MACE-MPA-0 (machine-learned potential) gives FeRu (P4/nmm) (+1.5% biaxial strain in the (001) plane) an average volume per atom of 13 Å³ per atom.
DFT (PBEsol) predicts that LiZr2S4 (C2/m) has an enthalpy of formation of -1.6 eV per atom.
Stillinger-Weber (force field) gives ordered CdS0.25Te0.75 (P-4m2) an average volume per atom of 32 Å³ per atom.
DFT (PBEsol) gives LiBiCr4O8 (Imm2) an average volume per atom of 11 Å³ per atom.
DFT (PBEsol) predicts that Hg2PBr (R3m) has an average volume per atom of 29 Å³ per atom.
DFT (PBE) predicts that LuY2O4Cl (P4/mmm) has an average volume per atom of 17 Å³ per atom.
DFT-LDA gives KAg4In6 (P-6m2) a bulk elastic modulus of 64 GPa.
DFT-LDA predicts that CrTaO2S2 (Cmmm) (on the lattice of CrVO2S2) has a net magnetization of 0.4 μB/atom.
DFT (PBEsol) predicts that PdAu (R-3m) (-1% biaxial strain in the (0001) plane) has a density of states N(E) averaged over approximately EF ± 0.2 eV of 0.640 states/eV per atom, an avg. Fermi velocity vF of 5.246 10⁵ m/s, an elastic strain energy of 2.512 meV per atom and a mean in-plane stress (negative in compression) of -2.866 GPa.
r2SCAN meta-GGA predicts that PbSi3C3Sn (P3m1) (+1.6% biaxial strain in the (0001) plane) (remark: doubtful: the k-mesh, or the interpolation on it, may be too coarse) has a density of states N(E) averaged over approximately EF ± 0.2 eV of 0.192 states/eV per atom.
DFT-LDA gives half-Heusler HfPtGe a bulk elastic modulus of 184 GPa.
DFT (PBE) predicts that WCo7 (Pmm2) has an average volume per atom of 11 Å³ per atom.
CHGNet 0.3.0+D3(BJ) (machine-learned potential) gives 3R-indium(II) selenide an average volume per atom of 29 Å³ per atom.
DFT (PBEsol) predicts that IrCo2 (P-3m1) (-0.8% biaxial strain in the (0001) plane) has a density of states N(E) averaged over approximately EF ± 0.2 eV of 0.940 states/eV per atom, a spin polarization around the Fermi energy of -19.08 %, a highest spin moment of any atom of 1.641 Bohr magnetons, an elastic strain energy of 2.992 meV per atom and a mean in-plane stress (negative in compression) of -4.979 GPa.
In the lab, Y2O3 (Ia-3) shows a bulk modulus of 145 GPa. PET-OMat-S (machine-learned potential) gives Y2O3 (yttrium sesquioxide) (P-4m2) a bulk elastic modulus of 109 GPa.
r2SCAN meta-GGA gives In7AlAs8 (Pmm2) (+4.5% biaxial strain in the (001) plane) an a of 4.474 angstrom, a cell parameter along the b axis of 8.952 angstrom, a c lattice constant of 11.49 angstrom, a ρ_calc of 5.161 g/cm^3, an average nearest-neighbour interatomic distance of 2.632 angstrom and a shortest As–X distance (X in the first shell) of 2.515 angstrom.
DFT (PBE) gives Pb2HgSeTe2 (I4mm) a density of states N(E) averaged over approximately EF ± 0.2 eV of 0.434 states/eV per atom.
optB88-vdW predicts that Ta2RuN3 (P-6) has a density of states N(E) averaged over approximately EF ± 0.2 eV of 0.705 states/eV per atom.
PET-OMat-S (machine-learned potential) predicts that La3V3Tl2C2 (P-4m2) has an average volume per atom of 22 Å³ per atom.
As measured, YTiO3 (Pnma) has a volume of 11.55 Å³/atom (293 K, diffraction). DFT (PBEsol) gives YTiO3 (Pm-3m) an average volume per atom of 11 Å³ per atom.
r2SCAN meta-GGA gives BaLaFe2O6 (Fm-3m) (remark: doubtful) an enthalpy of formation of -2.5 eV per atom.
PET-OMat-S (machine-learned potential) gives HfWC (P3m1) a C44 of 91.58 GPa, a Poisson's ratio (Hill) of 0.296, a polycrystalline longitudinal elastic wave velocity vl of 4.940 km s⁻¹, a vt (polycrystal) of 2.658 km s⁻¹ and an elastic-constant Debye temperature TD of 365.3 K.
GFN1-xTB (tight binding) predicts that Ni2Si (dinickel silicide) (Fm-3m) (remark: without LO-TO splitting) has a maximum zone-center phonon frequency (no LO-TO splitting) of 224 cm⁻¹.
In experiments on SrCoO3 (cubic perovskite, Pm-3m), the ordered moment is 2.5 μB (single crystal, for Co, high-pressure synthesis). revPBE predicts that cubic perovskite strontium cobaltate (Pm-3m) (+1% biaxial strain in the (001) plane) has a density of states N(E) averaged over approximately EF ± 0.2 eV of 0.672 states/eV per atom, a spin polarization around the Fermi energy of -74.59 % and a highest spin moment of any atom of 1.889 Bohr magnetons.